DFT results

[GW (G₀W₀@PBEsol)] half-Heusler NiScSb: calculated electronic band gap = 0.6 eV; vs experiment: band gap = 0.38 eV (Arrhenius fit of resistivity)
[GLLB-SC] vacancy-ordered double perovskite Cs2SnCl6 [Fm-3m]: calculated electronic band gap = 5.1 eV; vs experiment: band gap = 3.9 eV (vacancy-ordered double perovskite)